Simulation summary

At the r2SCAN meta-GGA level, orthorhombic CaCu$_6$Zn$_6$ [No. 71] shows an atomic volume of 14.0 Å^3/atom.

At the r2SCAN meta-GGA level, tetragonal WNi$_9$In$_2$ [No. 123] shows an atomic volume of 12.2 Å^3/atom.

According to r2SCAN meta-GGA, monoclinic Cu$_5$Zn$_4$Te$_3$O$_{18}$ [No. 15] has an atomic volume of 11.2 Å^3/atom. In experiments on Cu5Zn4Te3O18 (C2), the volume is 11.27 Å³/atom (diffraction).

At the r2SCAN meta-GGA level, orthorhombic CaIrSn [No. 62] shows an atomic volume of 21.7 Å^3/atom.

At the r2SCAN meta-GGA level, tetragonal Mg$_5$Rh$_4$Pt [No. 123] shows an atomic volume of 14.9 Å^3/atom.

According to r2SCAN+rVV10, orthorhombic H$_4$N$_2$SO$_2$ [No. 43] has an atomic volume of 9.2 Å^3/atom.

According to r2SCAN meta-GGA, AmPt6B2 [P6/mmm] has an atomic volume of 16.6 Å^3/atom.

According to r2SCAN+rVV10, rhombohedral LaHf$_4$Se$_8$ [No. 166] has an atomic volume of 26.1 Å^3/atom.